rSCAN gives Sr3AlNbO7 [I4mm] ((001) in-plane biaxial strain of +0.5%) (remark: doubtful: it includes the strain energy of another functional's geometry) a strain energy of -1.283 meV per atom.

PBEsol gives alpha-Ti [P63/mmc] an atomic volume of 17 Å3/atom. When it is measured, the volume is 17.64 Å³/atom (diffraction).

LDA gives ordered GaSe0.875S0.125 [P3m1] (P = 1.5 GPa) a calculated VBM–CBM gap of 0.6 eV.

PBEsol gives Ba3ZrTi2O9 [P4/mmm] (+3% (100) biaxial strain, out-of-plane dimension fixed) a mean nearest-neighbour (NN) spacing of 2.191 angstrom, a distance from barium to the closest atom in its first coordination shell of 2.833 angstrom and a longest Ba–neighbour distance in the first coordination sphere of 3.046 angstrom.

PBE predicts that ordered PtGe0.5Si0.5 [P2_1/m] has a distance from germanium to the closest atom in its first coordination shell of 2.543 angstrom and a longest Ge–neighbour distance in the first coordination sphere of 2.996 angstrom.

PBEsol gives ordered Sn0.4Ge0.6Se [C2/m] ((001) in-plane biaxial strain of +2%) a unit-cell parameter a of 13.73 angstrom, a unit-cell edge length b of 4.114 angstrom, a c lattice constant of 9.727 angstrom, a crystallographic density D_x of 5.895 g/cm^3, a mean nearest-neighbour (NN) spacing of 2.791 angstrom and a distance from tin to the closest atom in its first coordination shell of 2.859 angstrom.

MACE-MPA-0+D3(BJ) (machine-learned potential) predicts that ordered Sn0.5Si0.5O2 [Cmmm] has an atomic volume of 10 Å3/atom.

PBE gives Pb2ZrSnO6 [R3m] an atomic volume of 15 Å3/atom.

SevenNet-0 (machine-learned potential) predicts that cubic perovskite RbMgF3 [Pm-3m] has a VRH Poisson's ratio of 0.249, a longitudinal acoustic velocity (polycrystalline average) of 5.369 km s⁻¹, a polycrystalline shear wave velocity of 3.104 km s⁻¹ and an elastic-constant Debye temperature T_D of 424.8 K.

PBE predicts that MoRu3 [P-6m2] (-1.5% strain applied along the [11-20] axis) has a c lattice constant of 8.761 angstrom, a crystallographic density D_x of 11.72 g/cm^3, a mean nearest-neighbour (NN) spacing of 2.669 angstrom, a distance from molybdenum to the closest atom in its first coordination shell of 2.702 angstrom, a longest Mo–neighbour distance in the first coordination sphere of 2.745 angstrom and an average strain perpendicular to the loading direction of 0.433 %.

PET-OMAD-S (machine-learned potential) gives ordered In0.5Ga0.5Sb [P3m1] an atomic volume of 32 Å3/atom.

LDA predicts that HgCTe2 [R3m] has a calculated VBM–CBM gap of 0.0 eV.

PBE predicts that NaSrIn3P4 [P-43m] has a VRH Poisson's ratio of 0.362, a longitudinal acoustic velocity (polycrystalline average) of 4.050 km s⁻¹, a polycrystalline shear wave velocity of 1.881 km s⁻¹ and an elastic-constant Debye temperature T_D of 206.8 K.

LDA gives PtPdNi2Ge4 [Pm] an atomic volume of 14 Å3/atom.

PBE+D3 predicts that Ga2AlAs3 [Imm2] (+0.8% uniaxial strain along [010]) has a hole eff. mass (directional harmonic avg.) of 0.114 mₑ, a strain energy of 0.489 meV per atom and a longitudinal stress in uniaxial tension (+) or compression (−) of 0.845 GPa.

PBE predicts that ZnS [P63mc] (+1.12% shear strain between [1-100] and [0001]) has an electron effective mass m* of 0.17 mₑ. When unstrained ZnS (hexagonal (C6v)) is measured, the electron mass is 0.28 m_e (single crystal).

PBE gives FeAl [Pm-3m] (+0.8% biaxial strain in the (001) plane) a N(E) within ~0.2 eV of E_F of 1.125 states/eV per atom, a ⟨v_F⟩ of 3.028 10⁵ m/s, a spin polarization P close to the Fermi level of -75.58 %, a maximum local spin moment of 0.753 μB, a strain energy of 1.211 meV per atom and a mean in-plane stress σ_∥ (positive = tensile) of 1.963 GPa. As measured, unstrained FeAl (Pm-3m) has an ordered moment of 0 μB (for Fe).

PBE+D4 predicts that Ag6GaSb [Pmm2] has a calculated VBM–CBM gap of 0.0 eV.

PET-OMat-S (machine-learned potential) predicts that ordered Ti1.5Hf1.5AlC2 [P-3m1] (remark: without LO-TO splitting) has a highest phonon wavenumber at q = 0 (without LO–TO splitting) of 631 cm-1.

vdW-DF gives Nb3W4Mo [Cmm2] (+2% biaxial strain in the (001) plane) a N(E) within ~0.2 eV of E_F of 0.664 states/eV per atom, a strain energy of 14.80 meV per atom and a mean in-plane stress σ_∥ (positive = tensile) of 6.434 GPa.

PBE gives ordered In1.5Ga0.5O3 [R3] ((0001) in-plane biaxial strain of -1.2%) a calculated E_g (direct) of 1.337 eV.

PBE gives NbTaSi2 [P4/mmm] a second-order elastic constant C13 of 47.23 GPa, a second-order elastic constant C33 of 374.9 GPa, a second-order elastic constant C44 of 30.43 GPa, a VRH Poisson's ratio of 0.320, a longitudinal acoustic velocity (polycrystalline average) of 5.504 km s⁻¹ and a polycrystalline shear wave velocity of 2.834 km s⁻¹.

SevenNet-l3i5 (machine-learned potential) gives ordered In0.2Al0.8P [R3m] (remark: without LO-TO splitting) a highest phonon wavenumber at q = 0 (without LO–TO splitting) of 419 cm-1.

PBE gives ZnSe [Fm-3m] a N(E) within ~0.2 eV of E_F of 0.272 states/eV per atom and a ⟨v_F⟩ of 5.028 10⁵ m/s.

SevenNet-l3i5 (machine-learned potential) predicts that ordered In0.25Ga0.25Al0.5P [P3m1] has a Voigt–Reuss–Hill shear modulus of 36.54 GPa, a Hill-averaged Young's modulus of 93.31 GPa, a second-order elastic constant C11 of 120.9 GPa, a second-order elastic constant C12 of 45.47 GPa, a second-order elastic constant C13 of 36.97 GPa and a second-order elastic constant C33 of 148.3 GPa.

PBE+D3(BJ) predicts that 1T-platinum diselenide (-2% strain applied along the [0001] axis) has an atomic volume of 20 Å3/atom. Experiment gives unstrained PtSe2 (P-3m1) a volume of 20.18 Å³/atom (diffraction).

LDA predicts that Al6PAs3Sb2 [Pmm2] (-1.2% uniaxial strain along [010]) has a longest Al–neighbour distance in the first coordination sphere of 2.604 angstrom and an average strain perpendicular to the loading direction of 0.323 %.

HSE06@PBE predicts that HfSiC2 [P3m1] ([1-100], [0001] shear strain component = +2.25%) has a calculated E_g (direct) of 1.980 eV.

MACE-MPA-0 (machine-learned potential) gives Hf4WC5 [R-3m] an atomic volume of 12 Å3/atom.

PBE predicts that Ge3C [P3m1] ((0001) in-plane biaxial strain of -1.6%) has an atomic volume of 17 Å3/atom.

PET-OMat-S (machine-learned potential) gives InSc2BN4 [P3m1] (remark: without LO-TO splitting) a highest phonon wavenumber at q = 0 (without LO–TO splitting) of 1196 cm-1.

LDA predicts that TaNbVSi6 [P2] (remark: doubtful: it includes the strain energy of another functional's geometry) has a formation enthalpy of -0.6 eV per atom.